compound & symmetry & system & functional & remark & result & experiment \\
\hline
YTaO4 & P-4m2 & - & GGA-PBE & doubtful: it includes the strain energy of another functional's geometry & ΔHf -3.03 eV per atom & YTaO4 (M' monoclinic, P2/c): formation enthalpy = -2067 kJ/mol (powder, 298 K, oxide melt solution calorimetry with literature oxide enthalpies) \\
MnCo7 & P4/mmm & +1.2% biaxial strain in the (001) plane & MEAM (force field) & - & mean atomic volume 11.2 Å^3/atom & - \\
Sc2InY2N5 & Immm & - & r²SCAN & - & ρ_calc 5.761 g cm⁻³; average nearest-neighbour interatomic distance 2.310 Å; lattice parameter a 3.327 Å; b lattice parameter 4.711 Å; c-axis lattice parameter 16.64 Å; mean Y-site bond distance (CN = 6) 2.377 Å & - \\
MoSTe & R3m & +2% uniaxial strain along [1-100] & HSE06@PBE & - & computed E_gap 0.85 eV & - \\
Mg3Hf2O7 & Cmc21 & +1.5% biaxial strain in the (001) plane & LAK & - & harmonic mean of the directional hole effective masses 1.005 m₀ & - \\
CuGaW2O8 & P2 & +1.5% biaxial strain in the (100) plane, other dimensions held & GGA-PBEsol & - & E_strain 5.386 meV/atom; average in-plane stress (tensile positive) 5.735 GPa & - \\
D022 NbAl3 & - & at 6 GPa & GGA-PBEsol & - & density of states within about 0.2 eV of the Fermi energy 0.126 states/eV per atom & - \\
Hf3TaS6Se2 & - & sheet, +1.5% biaxial strain in its plane & MACE-MPA-0 (machine-learned potential) & - & E_strain 4.684 meV/atom; average in-plane stress σ2D (+ tensile, − compressive) 1.263 N/m & - \\
PbSi2N4 & Pm & - & GFN1-xTB (tight binding) & - & wavenumber of the lowest-lying optical phonon at the Brillouin zone centre (negative if imaginary) 54.51 cm^-1 & - \\
ordered GaAs0.5Sb0.5 & R3m & on the lattice of In2AsSb & PET-MAD-S 1.6 (machine-learned potential) & - & bulk modulus K 24 GPa & - \\
cubic perovskite TlCaF3 & - & - & PET-OMat-S (machine-learned potential) & - & bulk modulus K 50 GPa & - \\
ZnCr2O4 & I41/amd & - & GGA-PBE & - & maximum spin magnetic moment on a single atom 2.534 Bohr magnetons; harmonic mean of the directional hole effective masses 2.429 m₀ & - \\
Na2NiF6 & Fm-3m & - & GGA-PBE & - & ΔHf -2.10 eV per atom & - \\
orthorhombic tridymite (SiO2) & C2221 & +2% biaxial strain in the (001) plane & GGA-PBE & - & lattice parameter a 5.135 Å; b lattice parameter 9.080 Å; c-axis lattice parameter 8.415 Å; ρ_calc 2.034 g cm⁻³; average nearest-neighbour interatomic distance 1.631 Å; shortest O nearest-neighbour distance 1.625 Å & SiO2 (C2221): a = 5.034, b = 8.755, c = 8.212 Å (diffraction, on the paper's own axes); unstrained SiO2 (α-tridymite, C2221): density = 2.26 g/cm³ (natural mineral) \\
Bi2RuFeO6 & R3 & - & MACE-MPA-0 (machine-learned potential) & - & modulus of rigidity (Hill average) 40.03 GPa; E_VRH 106.4 GPa; C11 175.3 GPa; C12 104.1 GPa; C13 70.38 GPa; C33 123.1 GPa & - \\
Th2N2BrCl & P21/m & - & GGA-PBEsol & - & me* 0.64 m₀ & - \\